We ran r2SCAN+U on orthorhombic yttrium tungstate [Pbcn] and found that its average volume per atom is 21.1 Å³/atom.

We ran r2SCAN+rVV10 on NaUCl6 [R3] and found that its average volume per atom is 28.9 Å³/atom.

We ran r2SCANh on Zn16Ge8Si7CN32 [P1] and found that its average volume per atom is 10.6 Å³/atom.

We ran r2SCAN+U+rVV10 on magnesium bismuthate [P4₂/mnm] and found that its average volume per atom is 12.6 Å³/atom.

When Ca₁₂Bi₇InGe₁₂O₄₈ [R-3] is calculated with r2SCANh, the average volume per atom is 13.4 Å³/atom.

When SmNbO4 [C2/c] is calculated with r2SCAN+rVV10, the average volume per atom is 12.8 Å³/atom.

Measurements on Cu3AsS4 (Pmn21) find a volume of 18.27 Å³/atom (diffraction). We ran r2SCAN meta-GGA on enargite Cu₃AsS₄ and found that its average volume per atom is 18.1 Å³/atom.

When Y₅Ge₃C [P6₃/mcm] is calculated with r2SCAN+rVV10, the average volume per atom is 22.3 Å³/atom.

When MgTi₃O₆ [R-3] is calculated with r2SCAN+U, the average volume per atom is 10.9 Å³/atom.

In experiments on KAuTe (P63/mmc), the volume is 30.36 Å³/atom (diffraction). We ran r2SCAN meta-GGA on KAuTe [P6₃/mmc] and found that its average volume per atom is 31.4 Å³/atom.

We ran r2SCAN+U on PbTi2O6 [C2/m] and found that its average volume per atom is 12.1 Å³/atom.

When K₆HgSe₄ [P6₃mc] is calculated with r2SCAN+rVV10, the average volume per atom is 32.9 Å³/atom.

When Ti₂TaSn [Cmcm] is calculated with r2SCAN meta-GGA, the average volume per atom is 17.9 Å³/atom.

Experiment gives CuGaS2 (I-42d) a volume of 18.72 Å³/atom (diffraction). When chalcopyrite copper gallium sulfide is calculated with r2SCAN meta-GGA, the average volume per atom is 18.6 Å³/atom.

Experiment gives Ta4SiTe4 (Pbam) a volume of 25.67 Å³/atom (diffraction). When Ta₄SiTe₄ [Pbam] is calculated with r2SCAN meta-GGA, the average volume per atom is 27.9 Å³/atom.

We ran r2SCAN meta-GGA on Nb₂Ni₃Ga [P6₃/mmc] and found that its average volume per atom is 13.3 Å³/atom.